Calculated properties

* cementite-type Pd3P: DFT (PBEsol) bulk resistivity at room temperature 35.7 μΩ-cm
* tetragonal KFeO2 [I-42d]: DFT (r2SCAN) volumetric mass density 3.39 g/cc, energy above the convex hull of competing phases 7 meV atom⁻¹, energy of cohesion 4.59 eV atom⁻¹
* 4H-ZnS [P63mc]: hybrid DFT (HSE06) cell volume per atom 20.0 A^3/atom; vs experiment: volume = 19.81 Å³/atom (4-layer polytype, diffraction)
* rhombohedral ScIn2Se4 [R-3m]: r²SCAN+rVV10 plasma frequency along the a axis 2.35 eV, plasma frequency ω_p along b 2.35 eV, plasma frequency along the c axis 2.34 eV, largest plasma energy ħω_p along any direction 2.35 eV
* BaGe4O9 [P321]: DFT (r2SCAN) modulus of rigidity (G) 49 GPa, Young modulus 126 GPa
* GdCo2Ge2 [I4/mmm], (105) surface: DFT (r2SCAN) vacuum work function 3.88 eV
* monoclinic HgGeSe(111) surface [P21/m]: r²SCAN+rVV10 (remark: perhaps lowered by a distortion) γ_surf 0.38 J/m^2
* monoclinic Cd2Zn2TeSe3 [C2]: HSEsol ΔH_f -0.72 eV atom⁻¹
* hexagonal Bi2Ge2Te5 [P-3m1]: rev-vdW-DF2 volumetric mass density 7.09 g/cc, energy above the convex hull of competing phases 8 meV atom⁻¹; vs experiment: density = 7.244 g/cm³ (trigonal, from X-ray cell)
* rhombohedral Fe6CoAl [R-3m]: Meep, on r²SCAN polarization extinction ratio (PER) of the wire grid at 248 nm 20.5 dB, wire grid polarizer transmission (248 nm) 45 %
* chalcopyrite Ga2SbAs: HSE06+D3 computed bandgap 1.28 eV; vs experiment: GaAs0.5Sb0.5 (alloy, F-43m): band gap = 0.81 eV
* tetragonal MnCo2Ga3 [P4/mmm]: DFT (r2SCAN) maximum local magnetic moment 3.33 Bohr magnetons, saturation magnetisation μ_0M_s 0.00 T, absolute DOS spin polarization at E_F 0.00 %, energy gain of the FM state over the most stable alternative spin configuration -9 meV per magnetic atom
* SrHg2In2 [I4/mmm]: r²SCAN+rVV10 modulus of rigidity (G) 20 GPa, Young modulus 54 GPa
* trigonal Ga2As2Te5(0001) surface [P-3m1]: r²SCAN+rVV10 vacuum work function 4.53 eV
* La4MgTi3O12 [P-1]: DFT (r2SCAN) cell volume per atom 12.3 A^3/atom
* triclinic AuVO4 [P-1]: Boltzmann equation in r²SCAN+U proportion of κ_lat due to intermode phonon tunnelling at room temperature (Boltzmann transport, r²SCAN+U) 2.52 %, lattice thermal conductivity anisotropy κ_max/κ_min at room temperature (r2SCAN+U, BTE) 3.25, r2SCAN+U BTE phonon thermal conductivity κ_ph in the direction of poorest heat conduction at room temperature 4.03 W/(m K), average phonon linewidth-to-frequency ratio at room temperature from the Boltzmann transport equation with r2SCAN+U 1.83 %, r2SCAN+U BTE lattice thermal conductivity κ_lat at room temperature, averaged over x, y and z 9.71 W/(m K), average lattice thermal conductivity at room temperature for a grain size of 50 nm (r2SCAN+U) 4.4 W/(m K)
* tetragonal ZnGaAlTe4 [I-4]: DFT (r2SCAN) volumetric mass density 5.16 g/cc, energy above the convex hull of competing phases 0 meV atom⁻¹, energy of cohesion 2.94 eV atom⁻¹
* triclinic InSe3 [P1]: an independent-particle absorption spectrum (r²SCAN, shifted to HSE06's gap) computed energy of the absorption threshold above the fundamental gap 0.27 eV, refractive-index anisotropy at 589 nm 0.701, n(589 nm) 3.41
* orthorhombic LiCd2InSe4 [Pmn21], temperature: 300, carriers: holes, doping: 19: DFT (r2SCAN) effective PO phonon energy ħω_PO 25 meV, longitudinal modulus used as AMSET input 60 GPa
* Sc2SbO [Pmmn]: DFT (r2SCAN) r2SCAN superconducting coherence length in the clean limit 2260 nm, intrinsic London penetration depth calculated with r²SCAN 69 nm, electron–phonon coupling constant times mean square phonon energy in r2SCAN 271 meV², ω_ln 18.5 meV
* monoclinic Zn2CoSiO5 [C2/m]: r²SCAN+U total magnetic moment per atom 0.00 μB per atom
* monoclinic Mg2CdTe3(010) surface [Cc]: r²SCAN+rVV10 ionisation energy 6.00 eV
* monoclinic Cu2WO5 [C2/m]: DFT (r2SCAN) modulus of rigidity (G) 20 GPa, Young modulus 55 GPa
* monoclinic SnO(SeO4) [C2/c]: r²SCAN+rVV10 cell volume per atom 14.1 A^3/atom
* trigonal Y2TiN3 [P-3m1]: DFT (r2SCAN) volumetric mass density 5.85 g/cc, energy above the convex hull of competing phases 120 meV atom⁻¹, energy of cohesion 6.38 eV atom⁻¹, Fermi-level density of states 0.25 per eV per atom
* tetragonal NiGeTeO6 [P42nm]: r²SCAN+U ΔH_f -1.46 eV atom⁻¹
* orthorhombic RbSbTeO6 [Imma]: hybrid DFT (HSE06) computed direct band gap 3.16 eV
* monoclinic Sr2Mn(CO3)F5 [P21/c]: r²SCAN+U cell volume per atom 13.4 A^3/atom
* NbMoS4 [R3m]: DFT (r2SCAN) minimum plasma energy over polarizations 1.15 eV, ratio of the second-largest to the largest principal plasma energy 1, flat-surface absorptance averaged over the solar spectrum 66 %, light transmittance τ_v of a layer of thickness 10 nm under daylight illumination 46 %, plasmonic FOM (−Re ε/Im ε) at 633 nm 0.00, R at 633 nm 33 %
* tetragonal Ag2InAlSe4 [I-4], temperature: 600, bands: hse06, carriers: holes, doping: 19: strained cells' levels (r²SCAN, without spin-orbit coupling) deformation potential E_def of the valence band 2.1 eV
* cubic V2Si2O7 [Fd-3m]: r²SCAN+rVV10 cell volume per atom 8.6 A^3/atom
* tetragonal K2Ga3 [I4/mmm]: DFT (r2SCAN) modulus of rigidity (G) 20 GPa, Young modulus 49 GPa